Al2Ru in P-3m1 by r2SCAN => cell volume per atom 15 Å³/atom
InGaPSb in Pmm2, -1% biaxial strain in the (001) plane by CHGNet 0.3.0 (machine-learned potential) (remark: doubtful: it relaxed to a cell whose proportions differ from the given one's by over 8%) => min. optical phonon freq. at Γ (imag. as negative) 40.46 1/cm
MnO$_2$ in I4$_1$/amd by PBEsol (remark: not the ground state) => cell volume per atom 10 Å³/atom; vs experiment: MnO2 (P42/mnm): volume 9.30 Å³/atom (diffraction)
GaScO$_3$ in C2/m by PBE => Sc-site bond length averaged over the 6 nearest neighbours 2.138 angstrom
HfSe2 in P63/mmc by optB88-vdW (remark: without LO-TO splitting) => highest-frequency Γ mode without LO–TO splitting 226 1/cm
Mo3ReS4Se4 in Pm, biaxially strained by -2.4% in the (001) plane by r2SCAN+D3(BJ) => cell volume per atom 18 Å³/atom
H$_4$CoO$_2$BrCl in Cm by PBE => density 2.705 g/cm³, mean nearest-neighbour distance 1.389 angstrom, cell length a 8.785 angstrom, unit cell dimension b 8.467 angstrom, cell length c 3.703 angstrom, cell angle beta (conventional cell) 110.4 degrees
AgLiCl$_2$ in R$\bar{3}$m, [0001] axis strained uniaxially by -0.5% by MACE-MPA-0+D3(BJ) (machine-learned potential) => cell volume per atom 19 Å³/atom
PtNi$_3$Ge$_4$ in Cmmm, external pressure of 2 GPa by PBEsol => distance from Pt to its farthest first-shell neighbor 3.062 angstrom, relative change in volume ΔV/V$_0$ -1.246 %
Al4P2AsSb in Pmm2, +1.5% uniaxial strain along [100] by GFN1-xTB (tight binding) => strain energy E$_s$ 1.341 meV/atom, axial stress under uniaxial loading (tensile positive) 1.262 GPa
WMoO6 in Pmm2, +2% biaxial strain in the (010) plane, other dimensions held by HSE06@PBE => calculated direct band gap 2.316 eV
BaSrFeBiO6 in F-43m by PBEsol (remark: not the ground state) => cell volume per atom 14 Å³/atom